With r²SCAN, we obtain for chalcopyrite ZnGeAs2 ((100)-plane biaxial strain: +1%) an energy relative to the unstrained cell of 1.603 meV/atom and a mean in-plane stress, positive in tension of 1.139 GPa.
Calculations on rhombohedral La2PbI2 (space group R-3m) ((001)-plane biaxial strain: +1%) with HSE06+D3 yield a theoretical smallest direct gap of 0.939 eV, a median energy of the optical transitions of 2.999 eV, an energy relative to the unstrained cell of 1.320 meV/atom and a mean in-plane stress, positive in tension of 0.583 GPa.
With HSE, we obtain for orthorhombic Mo2TiVO8 (space group Cmmm) (remark: not the ground state) a volume of 11 Å³ per atom.
Calculations on monoclinic Ba2PbO2S2 (space group P2_1/m) (with the lattice vectors of Ba2GeO2S2) with HSE yield a theoretical smallest direct gap of 2.190 eV.
Calculations on rhombohedral Cd3Sn2SeTe4 (space group R3m) with r²SCAN yield a volume of 29 Å³ per atom.
With r²SCAN, we obtain for Pt2Ni9Ge (space group I4/mmm) (I4/mmm order with 67% unlike pairs) a theoretical band gap of 0.0 eV.
With QSGW, we obtain for CaSnC2O6 (space group R-3) (-1.5% biaxial strain in the (0001) plane) a theoretical band gap of 6.5 eV.
With MACE-MPA-0 (machine-learned potential), we obtain for orthorhombic RuCoNiSi6 (space group Imm2) a bulk modulus of 170 GPa.
With GGA-PBEsol, we obtain for tetragonal ScMnGe (space group P4/nmm) a lattice constant a of 3.788 Å, a lattice constant c of 6.722 Å, a density of 5.942 g/cm³ and a mean distance to the nearest neighbour of 2.568 Å.
With MACE-MPA-0 (machine-learned potential), we obtain for cubic MgCoIrSn (space group F-43m) a volume of 15 Å³ per atom.
With r²SCAN+D3(BJ), we obtain for C20H8Cl4N2 (space group P21/c) (at 2 GPa) a longest distance from Cl to its first shell of neighbours of 1.716 Å and a change in volume of -10.22 %.
Calculations on tetragonal AgAlSiTe4 (space group I-4) (+2.4% strain applied along the [001] axis) with HSE yield a theoretical band gap of 2.0 eV.
Calculations on tetragonal LaNiRuGe2 (space group P4/nmm) with GGA-PBEsol yield a density of states within about 0.2 eV of the Fermi level of 0.562 states/eV per atom.
Calculations on orthorhombic La4RhAg3 (space group Pmm2) ((100)-plane biaxial strain: -0.75%) with r²SCAN yield a longest distance from La to its first shell of neighbours of 3.400 Å and a strain normal to the (100) plane of 1.003 %.
Calculations on Ruddlesden-Popper Ba4Zr3S10 (space group I4/mmm) with r²SCAN+SOC (remark: doubtful: it includes the strain energy of another functional's geometry) yield a formation energy of -2.2 eV per atom.
Calculations on orthorhombic Ba2ScNbO6 (space group Amm2) ((010)-plane biaxial strain: -3%) with GGA-PBEsol yield a lattice constant a of 7.961 Å, a lattice constant b of 5.923 Å, a lattice constant c of 5.653 Å, a density of 6.336 g/cm³, a mean distance to the nearest neighbour of 2.112 Å and a shortest distance from Ba to its first shell of neighbours of 2.725 Å.
With HSE06@PBE, we obtain for hexagonal K3Bi (space group P6_3/mmc) (at 4 GPa) a theoretical band gap of 0.9 eV.
Calculations on cubic ScGaBr6 (space group Fm-3m) with B3PW91 yield a theoretical band gap of 1.9 eV.
Calculations on B2 TaRu (space group Pm-3m) with SCAN yield a reflectance at 589 nm of 41.42 %, a refractive index at 589 nm of 3.478, an extinction coefficient at 589 nm of 1.922, a refractive index at 193 nm of 1.830 and an extinction coefficient at 193 nm of 3.511.
With GGA-PBEsol, we obtain for tetragonal B2PSb (space group I-42d) (with the lattice vectors of B2PAs) a shear modulus (Hill average) of 137.1 GPa, a Young's modulus (Hill average) of 341.7 GPa, an elastic constant C11 of 357.4 GPa, an elastic constant C12 of 157.6 GPa and an elastic constant C13 of 158.6 GPa.
With GGA-PBEsol, we obtain for triclinic CrPtF6 (space group P-1) (ferromagnetic order) a lattice constant a of 4.884 Å, a lattice constant b of 5.014 Å, a lattice constant c of 5.293 Å, a density of 6.090 g/cm³ and a mean distance to the nearest neighbour of 1.892 Å.
With r²SCAN, we obtain for wurtz-stannite Cu2ZnSiS4 (+1.5% strain applied along the [010] axis) a longest distance from Si to its first shell of neighbours of 2.152 Å and a mean transverse strain of -0.436 %.
With GGA-PBEsol, we obtain for trigonal Mn2RuC6P6 (space group P-31m) a volume of 19 Å³ per atom.
Calculations on monoclinic LaV2O6 (space group C2/m) ((010)-plane biaxial strain: +1.5%) with vdW-DF2 yield a largest spin moment on one atom of 0.506 μB, an energy relative to the unstrained cell of 1.379 meV/atom and a mean in-plane stress, positive in tension of 1.069 GPa.
With r²SCAN, we obtain for cubic ScPtAgAl (space group F-43m) (with the lattice vectors of ScPtCuAl) a bulk modulus of 198 GPa.
With vdW-DF-cx, we obtain for hexagonal LaLi3Al2 (space group P6/mmm) (remark: doubtful: the cell is unstable against strain in DFT) an elastic constant C11 of 16.60 GPa, an elastic constant C12 of 80.20 GPa, an elastic constant C13 of 14.00 GPa, an elastic constant C33 of 70.14 GPa and an elastic constant C44 of 28.21 GPa.
Calculations on orthorhombic IrMoO5 (space group Amm2) (at 8 GPa) with PBEsol+DMFT yield a largest lasting moment of a d shell in the paramagnet of 0.057 μB, a largest instantaneous moment of a d shell of 1.579 μB and a mass enhancement of the quasiparticles of 1.033.
Calculations on Ba3As2P (space group P-62m) with AM05 yield a mean electron effective mass of 0.25 electron masses.
Calculations on triclinic InSeO3F (space group P-1) with MS-B86bl yield a mean electron effective mass of 0.78 electron masses.
With HSE, we obtain for Ca2MgSi2O7 (space group P-421m) a theoretical band gap of 6.3 eV. In experiments on Ca2MgSi2O7 (P-421m), the optical gap is 7.0 eV (roughly, between 10 K and room temperature, from the excitation spectra of Eu²⁺).
Calculations on trigonal Pb2ZnO3 (space group P-3m1) with DFT-LDA yield a volume of 14 Å³ per atom.
With MACE-MPA-0 (machine-learned potential), we obtain for tetragonal BaZnPb2 (space group I4/mmm) a lowest optical phonon at the zone centre (negative if imaginary) of -30.33 cm⁻¹.